DFT results

Rb2SnAs2S6 (P-3)
functional: r2SCAN+rVV10
principal EFG component Vzz at the As site: -20.7 ×10²¹ V/m²
asymmetry parameter of the electric field gradient at As: 0.00
size of the As NMR quadrupolar coupling CQ: 156 MHz
maximum arsenic nuclear quadrupole resonance (NQR) frequency: 77.9 MHz
principal EFG component Vzz at the S site: -15.2 ×10²¹ V/m²
asymmetry parameter of the electric field gradient at S: 0.99

Ir3ZnIn2 (P4/mmm)
functional: r2SCAN
real dielectric function ε1(633 nm): 0.33
imaginary part of the relative permittivity at 633 nm: 19

AgInGa (F-43m)
functional: r2SCAN
Ag 4d PDOS per atom integrated over occupied states: 9.7
DOS-weighted average of E − EF over occupied Ag 4d states: -5.65 eV
In 5s PDOS per atom integrated over occupied states: 1.2
DOS-weighted average of E − EF over occupied In 5s states: -5.42 eV
In 5p PDOS per atom integrated over occupied states: 1.9
DOS-weighted average of E − EF over occupied In 5p states: -3.45 eV

ordered K2.5Li0.5As (P63/mmc)
functional: r2SCAN+rVV10
formation enthalpy: -0.52 eV/atom

Ba2CuO2I (P21/m)
functional: r2SCAN+rVV10 shifted to the HSE06 gap
n(0): 1.90
ε∞: 3.60
589 nm refractive index: 1.95
static electronic birefringence: 0.037
optical birefringence at 589 nm: 0.048
Abbe coefficient: 23

K3Zn2NiF9 (P-3m1)
functional: r2SCAN+U
⟨q_Bader⟩(K): 0.90 e
⟨q_Bader⟩(Zn): 1.52 e
⟨q_Bader⟩(Ni): 1.49 e
⟨q_Bader⟩(F): -0.80 e

Ti4ZnBi2 (I4/mcm)
functional: r2SCAN
m(Ti): 0.93 μB
m(Bi): -0.07 μB

K2LiCu2Cl6 (C2/m)
functional: r2SCAN+rVV10
minimum Cu–Cl interatomic distance: 2.17 Å
minimum Li–Cl interatomic distance: 2.52 Å
minimum K–Cl interatomic distance: 3.11 Å

BaLa2Te4 (Cmcm)
functional: r2SCAN+rVV10 shifted to the HSE06 gap
n(0): 2.69
ε∞: 7.21
589 nm refractive index: 3.10
static electronic birefringence: 0.028
optical birefringence at 589 nm: 0.066
direct-transition absorption onset at α = 1 × 10⁴ cm⁻¹: 1.88 eV

Ba4AuGa (P4/mmm)
functional: r2SCAN+rVV10
resistivity–mean free path product along the worst axis: 110 ×10⁻¹⁶ Ω m²
transport spin polarisation: 6 %

Cs4Dy3HoSe8 (R-3m)
functional: r2SCAN+rVV10 shifted to the HSE06 gap
n(0): 2.29
ε∞: 5.25
589 nm refractive index: 2.44
static electronic birefringence: 0.069
optical birefringence at 589 nm: 0.098
direct-transition absorption onset at α = 1 × 10⁴ cm⁻¹: 3.28 eV

CsBaSb (P4/nmm)
functional: r2SCAN+rVV10
minimum Ba–Sb interatomic distance: 3.47 Å
minimum Cs–Sb interatomic distance: 3.76 Å

La2MgSiO6 (R-3)
functional: r2SCAN shifted to the HSE06 gap
direct-transition absorption onset at α = 1 × 10⁴ cm⁻¹: 5.78 eV
theoretical onset–gap separation (E_onset − E_gap): 0.37 eV
direct-transition absorption onset at α = 10 × 10⁴ cm⁻¹: 6.10 eV
589 nm absorption coefficient due to k-conserving transitions: 0.00 per μm
η_max of an ideal 0.5 μm thick solar cell (direct transitions only): 0.0 %

RuOsSb4 (P2/m)
functional: HSE06
theoretical energy band gap: 0.58 eV

Sc3TiNb3N8 (R-3m)
functional: r2SCAN
450 nm reflectance: 38 %
550 nm reflectance: 31 %
633 nm reflectance: 30 %
650 nm reflectance: 30 %

barium zirconate (I4/mcm)
functional: HSE06
theoretical smallest direct band-gap energy Eg,dir: 4.70 eV
theoretical Eg (with SOC): 4.67 eV
experiment: BaZrO3 (cubic perovskite, Pm-3m): smallest direct gap 5.3 eV (Γ-Γ); BaZrO3 (perovskite, Pm-3m): band gap 5.0 eV (powder, optical spectroscopy)